| compound | space group | system | functional | remark | result | measured |
|---|---|---|---|---|---|---|
| Mg3Zn5S4Se4 | Pm | -0.75% uniaxial strain along [010] | DFT-PBEsol | - | maximum distance from Se to its first-shell neighbors 2.553 angstrom; strain averaged over the two transverse directions 0.236 % | - |
| AgInAsCl | P3m1 | +2% biaxial strain in the (0001) plane | DFT-r2SCAN | - | E(ε) − E(0) 5.541 meV atom⁻¹; average of the two in-plane principal stresses (tension taken as positive) 1.551 GPa | - |
| orthorhombic Zr2NbRu3Si3 | #38 | - | PET-OMat-S (machine-learned potential) | without LO-TO splitting | highest phonon wavenumber at q = 0 (without LO–TO splitting) 395 1/cm | - |
| trigonal TaSiC2 | #156 | - | DFT-PBE | - | ρ 7.813 g cm⁻³; nearest-neighbor distance averaged over all atoms 1.975 angstrom; lattice constant a 3.227 angstrom; lattice parameter c 16.48 angstrom; average of the 4 shortest interatomic distances from the Ta site 2.074 angstrom | - |
| rhombohedral Mg2Zn3S4Se | #160 | - | PET-MAD-S 1.6 (machine-learned potential) | - | minimum optical phonon frequency ω_min at the Γ point (imaginary modes negative) 39.48 1/cm | - |
| tetragonal InGaN2 | #115 | +2% strain applied along the [100] axis | DFT-PBE | - | cell volume per atom 14.0 Å³/atom | - |
| cubic RuCrCoSi | #216 | - | MACE-MPA-0 (machine-learned potential) | - | bulk modulus 219 GPa | - |
| Ti4S6TeSe | Pm | - | PBE+D3(BJ) | - | ρ 4.080 g cm⁻³; nearest-neighbor distance averaged over all atoms 2.441 angstrom; lattice constant a 5.924 angstrom; unit cell dimension b 3.376 angstrom; lattice parameter c 12.02 angstrom; lattice parameter β (conventional cell) 91.87 degrees | - |
| tetragonal Cu2InGaSe4 | #82 | strained +4.5% in shear between [001] and [100] | PET-OMat-S (machine-learned potential) | - | E(ε) − E(0) 4.967 meV atom⁻¹; shearing stress 1.492 GPa | - |
| In2Ga2N3As | Pm | +1.5% uniaxial strain along [100] | GFN1-xTB (tight binding) | - | E(ε) − E(0) 1.147 meV atom⁻¹; σ_uniaxial (tensile > 0) 1.490 GPa | - |
| SnWO5 | Pmc21 | +1% uniaxial strain along [001] | DFT-PBEsol | - | electron band mass 1.27 m0 | - |
| Bi4P2Te5Se | P3m1 | - | PBE+D3(BJ) | - | cell volume per atom 29.1 Å³/atom | - |
| tetragonal SnZnO2 | #99 | - | PBE+D3(BJ) | - | minimum optical phonon frequency ω_min at the Γ point (imaginary modes negative) -201.1 1/cm | - |
| V4C3Si | P63/mmc | - | DFT-PBE | - | density of states N(E) averaged over approximately E_F ± 0.4 eV 0.576 states/eV per atom | - |
| HfZr | P-6m2 | +1% biaxial strain in the (0001) plane | DFT-PBEsol | - | lattice constant a 3.200 angstrom; lattice parameter c 5.025 angstrom; ρ 10.05 g cm⁻³; nearest-neighbor distance averaged over all atoms 3.119 angstrom; shortest Zr–neighbor distance in the first coordination shell 3.119 angstrom; maximum distance from Zr to its first-shell neighbors 3.200 angstrom | - |
| rhombohedral TiTaW2Mo4 | #166 | ε_biax = -0.5% in the (0001) plane | EAM (force field) | - | E(ε) − E(0) 1.105 meV atom⁻¹; average of the two in-plane principal stresses (tension taken as positive) -2.158 GPa | - |
| PbZnTe2 | - | 2D form | PBE0@PBE | - | theoretical minimum direct energy gap 2.563 eV | - |
| rhombohedral PbSnSe2 | #166 | - | DFT-PBE | - | G_Hill 28.45 GPa; E_Hill 71.02 GPa; C11 82.55 GPa; C12 23.07 GPa; C13 35.04 GPa; C33 71.65 GPa | - |
| orthorhombic Cd4S2TeSe | #38 | - | SevenNet-0 (machine-learned potential) | - | cell volume per atom 29.5 Å³/atom | - |
| trigonal Ga2AlSbAs2 | #156 | - | DFT-r2SCAN | - | minimum optical phonon frequency ω_min at the Γ point (imaginary modes negative) 49.89 1/cm | - |
| monoclinic TlTi5Se8 | #12 | P = 1 GPa | DFT (LDA) | - | cell volume per atom 19.5 Å³/atom | TlTi5Se8 (C2/m) at ambient pressure: volume = 21.22 Å³/atom (diffraction) |
| tetragonal GeSi5N8 | #82 | ε_biax = +1.5% in the (001) plane | SevenNet-l3i5 (machine-learned potential) | - | E(ε) − E(0) 4.844 meV atom⁻¹; average of the two in-plane principal stresses (tension taken as positive) 5.152 GPa | - |
| spinel Lu2CdS4 | - | - | DFT (LDA) | - | theoretical minimum direct energy gap 0.798 eV | band gap = 2.5 eV (powder, 300 K, optical) |
| tetragonal Sr2NbTiO6 | #123 | +1% biaxial (001) strain at constant perpendicular cell length | DFT-PBEsol | - | density of states N(E) averaged over approximately E_F ± 0.2 eV 0.215 states/eV per atom; E(ε) − E(0) 3.353 meV atom⁻¹; average of the two in-plane principal stresses (tension taken as positive) 4.305 GPa | - |